First-principles data

Ca2ZrTiN4 (calcium zirconium titanium nitride) (No. 99); r2SCAN meta-GGA; computed band gap 1.42 eV
LiFeZrSnO6 (R3); GW (G₀W₀@r2SCAN) (remark: not the ground state); computed band gap 3.49 eV
InAlGa2S6 (indium aluminum gallium sulfide) (No. 8); GGA-PBEsol; computed band gap 1.44 eV
ScAlN2 (scandium aluminum nitride) (No. 115), -1% (001) biaxial strain; HSE06 hybrid DFT; computed band gap 3.35 eV
Zn2ZrO4 (zinc zirconium oxide) (No. 12); GGA-PBEsol; computed band gap 2.90 eV
SrAl2PtPb (I4mm); BEEF-vdW; computed band gap 0.00 eV
CrTe2 (Pa-3); HSE06 hybrid DFT; computed band gap 0.00 eV
NaAgF2 (P21/m); GW (G₀W₀@HSE06); computed band gap 3.96 eV
TiNbMoP3 (titanium niobium molybdenum phosphide) (No. 146); HSE06 hybrid DFT; computed band gap 0.00 eV
B2 CuPd (No. 221); PBEsol+SOC; computed band gap 0.00 eV [lab value: band gap = 0 eV (metallic, no gap)]
TlCsGeCl5Br (No. 44); rev-vdW-DF2; computed band gap 1.17 eV
Co2CaB2O (No. 139); HSE06 hybrid DFT; computed band gap 0.00 eV
PbSnGe4S2Te4 (No. 8); GGA-PBEsol; computed band gap 0.36 eV
wurtzite BP; PBEsol+D3(BJ); computed band gap 0.73 eV [lab value: BP (zinc blende, F-43m): band gap = 2.0 eV]
Mg4LaSi3 (magnesium lanthanum silicide) (No. 123), lattice fixed to that of Mg4LaGa3; GGA-PBEsol; computed band gap 0.00 eV
TiAu3 intermetallic (No. 166); GGA-PBEsol; computed band gap 0.00 eV
B11 AuTi, +2.25% [110]/[001] shear strain; HSE06 hybrid DFT; computed band gap 0.00 eV
Sr3Mg2CoO6 (strontium magnesium cobalt oxide) (No. 5); GW (G₀W₀@r2SCAN); computed band gap 2.36 eV
TaMnRu2 intermetallic (No. 123); HSE12s; computed band gap 0.00 eV
BaKSeBr (No. 123); rMS-RPBEl; computed band gap 2.82 eV
ScGaAlN3 (I4mm), at 7.5 GPa; GGA-PBEsol; computed band gap 0.64 eV
SnMg3O4 (tin magnesium oxide) (No. 115); r2SCAN meta-GGA; computed band gap 0.23 eV
Na3Li2I5 (sodium lithium iodide) (No. 44); HSE06 hybrid DFT; computed band gap 4.36 eV
Co2PtNiSi2 (P-4m2); HSE06 hybrid DFT; computed band gap 0.00 eV